{"compound": "Fr2AlSb2", "space_group": "C2/c", "system": "Cd substituting for Al, 1 in 6", "method": "r2SCAN+rVV10+SOC", "remark": "doubtful: the average over energy may be far from the value at the Fermi level itself, and can even change the other way", "density of states within about 0.4 eV of the Fermi energy [states/eV per atom]": 0.738}
{"compound": "Sc₃InHf₂N₆", "space_group": "Pm", "system": "Va_Hf× (site 2 of 2), 24-atom cell", "method": "r2SCAN+D3(BJ)", "density of states within about 0.4 eV of the Fermi energy [states/eV per atom]": 0.002}
{"compound": "RuO2", "space_group": "Pa-3", "method": "MS2", "density of states within about 0.4 eV of the Fermi energy [states/eV per atom]": 0.470}
{"compound": "Hf₄C₂AsS", "space_group": "P6̄m2", "system": "Sb_As, 1 in 4", "method": "r²SCAN", "density of states within about 0.4 eV of the Fermi energy [states/eV per atom]": 0.312}
{"compound": "Nb₄GaSb₂", "space_group": "I4/mcm", "method": "HISS", "density of states within about 0.4 eV of the Fermi energy [states/eV per atom]": 0.288}
{"compound": "Mn₄Rh₃AuSb₄", "space_group": "P4̄3m", "method": "GGA-PBEsol", "density of states within about 0.4 eV of the Fermi energy [states/eV per atom]": 0.476, "spin polarization near EF [%]": 34.41, "largest atomic spin magnetic moment [Bohr magnetons]": 3.590, "magnetocrystalline anisotropy per atom (positive favours an easy axis over an easy plane) [meV atom⁻¹]": 0.000, "magnetocrystalline anisotropy energy per unit volume (positive values favor an easy axis) [MJ/m³]": 0.000, "orbital magnetic moment μL of the most magnetic species [Bohr magnetons]": 0.029}
{"compound": "La₃Co₃Sb", "space_group": "P6₃/m", "method": "AM05", "density of states within about 0.4 eV of the Fermi energy [states/eV per atom]": 1.286, "spin polarization near EF [%]": -43.41, "largest atomic spin magnetic moment [Bohr magnetons]": 1.138}
{"compound": "Al₄N₃P", "space_group": "P3m1", "system": "Va_N× (site 1 of 3), 32-atom cell", "method": "r²SCAN", "density of states within about 0.4 eV of the Fermi energy [states/eV per atom]": 0.112}
{"compound": "2H-NbSe2", "space_group": "P63/mmc", "system": "P substituting for Se, 1 in 16", "method": "GFN1-xTB (tight binding)", "remark": "doubtful: it relaxed to a cell whose proportions differ from the given one's by over 8%", "density of states within about 0.4 eV of the Fermi energy [states/eV per atom]": 0.960}
{"compound": "La₂Rh₄ZnGa₃", "space_group": "P4̄m2", "system": "Va_Ga× (4-fold site), 30-atom cell", "method": "r²SCAN", "remark": "doubtful: the cell's symmetry or starting geometry may have kept it from a lower structure", "density of states within about 0.4 eV of the Fermi energy [states/eV per atom]": 0.457}
{"compound": "MgHf₂C", "space_group": "R3m", "system": "B_C, 1 in 7", "method": "GGA-PBEsol", "density of states within about 0.4 eV of the Fermi energy [states/eV per atom]": 0.653}
{"compound": "Heusler MnCo₂Ge", "method": "mBEEF", "density of states within about 0.4 eV of the Fermi energy [states/eV per atom]": 0.352, "spin polarization near EF [%]": 71.86, "largest atomic spin magnetic moment [Bohr magnetons]": 3.258, "measured": "ordered moment = 3.25 μB (for Mn, XMCD)"}
{"compound": "B2 RuAl", "space_group": "Pm-3m", "system": "Mo substituting for Ru, 1 in 16", "method": "r²SCAN", "density of states within about 0.4 eV of the Fermi energy [states/eV per atom]": 0.604}
{"compound": "MgFeCr₄O₈", "space_group": "Imm2", "system": "Va_Cr× (site 1 of 2), 28-atom cell", "method": "HSE06", "density of states within about 0.4 eV of the Fermi energy [states/eV per atom]": 0.012, "net μ_spin per cell [Bohr magnetons]": 6, "largest atomic spin magnetic moment [Bohr magnetons]": 3.957}
{"compound": "CuZn₁₅", "space_group": "P6̄m2", "system": "Oᵢ×, 48-atom cell", "method": "SOGGA", "density of states within about 0.4 eV of the Fermi energy [states/eV per atom]": 0.200}
{"compound": "Zr6IrSb2", "space_group": "P31m", "system": "neutral Zr vacancy (13-fold site), 27-atom cell", "method": "r²SCAN", "density of states within about 0.4 eV of the Fermi energy [states/eV per atom]": 0.853}
{"compound": "Sr₂NiSi₃", "space_group": "P6̄2m", "method": "GGA-PBEsol", "density of states within about 0.4 eV of the Fermi energy [states/eV per atom]": 0.357}
{"compound": "YSc₃CNS₂", "space_group": "C2/m", "method": "r2SCAN+D3(BJ)", "density of states within about 0.4 eV of the Fermi energy [states/eV per atom]": 0.249, "mixing energy relative to Y₄CNS₂ and Sc₄CNS₂ in the P2/m structure [meV atom⁻¹]": 43.36}
{"compound": "Hf₅Te₄", "space_group": "I4/m", "system": "La_Hf (13-fold site), 10% La", "method": "r2SCAN+SOC", "density of states within about 0.4 eV of the Fermi energy [states/eV per atom]": 0.642}
{"compound": "VCr₂AlB₄", "space_group": "Pmmm", "system": "Fe_Cr, 1 in 8", "method": "HISS", "density of states within about 0.4 eV of the Fermi energy [states/eV per atom]": 0.209}
{"compound": "inverse perovskite Yb₃PbO", "system": "Sc_Yb, 8.33% Sc", "method": "HSE06", "density of states within about 0.4 eV of the Fermi energy [states/eV per atom]": 0.190}
{"compound": "CuHgF5", "space_group": "C2/m", "system": "Zn substituting for Cu, 1 in 4", "method": "GGA-PBEsol", "remark": "doubtful: the moment doesn't fit the electron count, so bands are partly filled on this k-mesh", "density of states within about 0.4 eV of the Fermi energy [states/eV per atom]": 0.214, "spin polarization near EF [%]": 5.55, "net μ_spin per cell [Bohr magnetons]": 1.664, "largest atomic spin magnetic moment [Bohr magnetons]": 0.804}
{"compound": "Au2Ag", "space_group": "Pnma", "system": "neutral Ag-on-Au antisite (site 2 of 2), 24-atom cell", "method": "HSE06", "density of states within about 0.4 eV of the Fermi energy [states/eV per atom]": 0.217}
{"compound": "Sr2ZrAlO6", "space_group": "Fm-3m", "method": "WC", "density of states within about 0.4 eV of the Fermi energy [states/eV per atom]": 0.475}
{"compound": "TiAl3", "space_group": "I4/mmm", "system": "Mg substituting for Ti (site 1 of 2), 12.5% Mg", "method": "GGA-PBEsol", "density of states within about 0.4 eV of the Fermi energy [states/eV per atom]": 0.392}
{"compound": "Nb3Zn", "space_group": "Pm-3n", "method": "SOGGA", "density of states within about 0.4 eV of the Fermi energy [states/eV per atom]": 1.240}
{"compound": "Ir₂CuAl₄", "space_group": "R3̄m", "method": "optB88-vdW", "density of states within about 0.4 eV of the Fermi energy [states/eV per atom]": 0.289}
{"compound": "Fe₄RhNi₃", "space_group": "Pmma", "system": "Pt_Ni (site 3 of 3), 1 in 12", "method": "r²SCAN", "density of states within about 0.4 eV of the Fermi energy [states/eV per atom]": 0.750, "spin polarization near EF [%]": -55.94, "net μ_spin per cell [Bohr magnetons]": 56.19, "largest atomic spin magnetic moment [Bohr magnetons]": 3.012}
{"compound": "Ta6FeAl2", "space_group": "P-62m", "method": "AM05", "density of states within about 0.4 eV of the Fermi energy [states/eV per atom]": 0.660}
{"compound": "Ca₈PdAu₅", "space_group": "I4̄", "system": "Hᵢ×, 28-atom cell", "method": "GGA-PBEsol", "density of states within about 0.4 eV of the Fermi energy [states/eV per atom]": 0.496}
{"compound": "Ti₂AlC MAX phase", "system": "Pb_Al, 25% Pb", "method": "TM", "density of states within about 0.4 eV of the Fermi energy [states/eV per atom]": 0.395}
{"compound": "Mg₂AuIn", "space_group": "P4/mmm", "method": "r²SCAN", "density of states within about 0.4 eV of the Fermi energy [states/eV per atom]": 0.323}